When a neutral missing selenium atom (next to 3 Sb) in a sheet of GeSb$_2$Se$_2$Te$_2$ (calculated in a cell of 28 atoms) is calculated with LAK (remark: doubtful), the ionization energy is 5.9 eV.
We ran DFT (PBE) on the (111) surface of fluorite-type NiSi$_2$ (9.3 Å slab) and found that its density of states within about 0.2 eV of the Fermi level is 0.338 states/eV per atom.
We ran DFT (PBE) on the (010) surface of ordered HgS$_{0.5}$Se$_{0.5}$ (Cm) (6.4 Å slab) and found that its calculated smallest direct gap is 1.248 eV.
We ran DFT (PBEsol) on N substituting for O (next to 1 Li and 1 W) in Li2CuW2O8 (P-1) (6.25% N) and found that its calculated widest gap near the Fermi level is 1.754 eV and its calculated gap between filled and empty levels is 0.000 eV.
We ran rev-vdW-DF2 on monoclinic Mo3 S1 Se1 Te6 W1 (Pm) and found that its energy of mixing from WMo3Se2Te6 and WMo3S2Te6 in the Pm structure is -0.511 meV/atom.
When a neutral silicon antisite on the tin site in Sn$_2$SiGeO$_8$ (Immm) (24-atom supercell, referenced to the pure elements) is calculated with DFT (PBE) (remark: doubtful: it includes the strain energy of another functional's geometry), the defect formation energy is -2.5 eV.
In the lab, Cs2SiF6 (Fm-3m) shows a volume of 19.52 Å³/atom (diffraction). We ran DFT (PBEsol) on Cs$_2$SiF$_6$ (Fm-3m) and found that its volume is 19 Å³/atom.
We ran TPSS on In$_3$NP$_2$ (Pm) and found that its calculated band gap is 0.0 eV.
When HfO2 (monoclinic, P21/c) is measured, the smallest direct gap is 5.61 eV (powder, 300 K, diffuse reflectance). We ran revPBE on HfO2 (Pca21) and found that its calculated smallest direct gap is 4.551 eV.
When the (100) surface of tetragonal Pt$_2$Si (3.9 Å slab) is calculated with DFT (PBEsol) (remark: doubtful), the density of states within about 0.2 eV of the Fermi level is 0.424 states/eV per atom.
When ordered BiBr$_{1.5}$I$_{1.5}$ (Cm) is calculated with DFT-LDA, the mean electron mass is 0.41 m_e.
When a free-standing 2D crystal of TiSnS$_2$Se$_2$ (Pm) (N = 4 layers) is calculated with DFT-LDA (remark: doubtful: it includes the strain energy of another functional's geometry), the cleavage energy is 0.2 J/m2.
We ran DFT (PBE) on the (100) surface of ordered Sn$_{0.5}$Ge$_{0.5}$O$_2$ (P-42$_1$m) (9.3 Å slab) and found that its surface energy is 0.9 J/m2.
When an arsenic-on-silicon substitution (5-fold site) in LaIrSi$_3$ (I4mm) (substitution level 1/15) is calculated with r2SCAN meta-GGA, the substitution energy is -0.2 eV.
When a neutral lithium interstitial defect in ordered W$_{0.75}$Mo$_{0.25}$S$_2$ (Pmm2) (24-atom supercell, referenced to the pure elements) is calculated with optB88-vdW (remark: doubtful: it includes the strain energy of another functional's geometry), the defect formation energy is -0.2 eV.
We ran DFT (PBEsol) on an indium-on-germanium substitution (site 3 of 5) in ordered Ge$_{2.5}$Si$_{0.5}$N$_4$ (Pm) (20% In doping) (remark: doubtful) and found that its net spin moment of the cell is 0.304 μB and its largest spin moment on one atom is 0.040 μB.